Calculated properties

Crystal, Space group, Case, experiment, Theory, Remark, Result
chalcopyrite zinc germanium arsenide, I-42d, -, highest zone-centre phonon = 276 cm⁻¹ (room-temperature micro-Raman), PET-OMat-S (machine-learned potential), without LO-TO splitting, highest zone-center phonon 258 cm-1
Rb2YScSe3S, Pm, -, -, GGA-PBEsol, -, bulk modulus 43 GPa
Ti5In, P2/m, -, -, OFR2, -, volume 17.5 Å³/atom
ordered CdS0.5Se0.5, Pmc21, -, -, B1WC, -, computed band gap 1.76 eV
Sr3GeN3, R-3, -, -, PET-MAD-S 1.6 (machine-learned potential), -, elastic constant C44 44.16 GPa; Poisson's ratio (Hill average) 0.259; longitudinal speed of sound in a polycrystal 5.059 km/s; transverse speed of sound in a polycrystal 2.884 km/s; elastic Debye temperature 358.4 K
Co3Si, Fm-3m, -, -, PBEsol+SOC, -, "density of states within about 0.2 eV of the Fermi level 1.403 states/eV per atom; largest spin moment on one atom 1.444 μB; largest orbital moment on one atom, in size 0.124 μB"
LaCo2Ge2, I4/mmm, -, -, GGA-PBEsol, -, volume 16.5 Å³/atom
ZnAlBiTe, R3m, -, -, OFR2, -, hole mass (harmonic mean over directions) 0.089 m_e
NaCaCO3F, P-6m2, -, -, HSE06, -, volume 13.5 Å³/atom
ordered SrCaMgSb0.5As0.5P, Cm, -, -, SOGGA, -, formation energy -0.98 eV/atom
Zr3N2, R-3m, +2.4% uniaxial strain along [1-100], -, GGA-PBEsol, -, "density of states within about 0.2 eV of the Fermi level 0.544 states/eV per atom; energy relative to the unstrained cell 6.633 meV/atom; uniaxial stress, positive in tension 6.561 GPa"
RbCuTe, P63/mmc, -, -, GGA-PBEsol, doubtful, static dielectric constant 11.7
SbRh3, Pm-3m, -, -, LDA, -, formation energy -0.26 eV/atom
YTi2Rh3, P4/mmm, -, -, GGA-PBEsol, -, resistivity at 300 K 58.2 μΩ cm
CoNiCuAl3, P3m1, -, -, r²SCAN+rVV10, -, computed band gap 0.00 eV
MoHgInF6, P312, -, -, GGA-PBEsol, doubtful: two programs disagree under PBEsol, volume 20.9 Å³/atom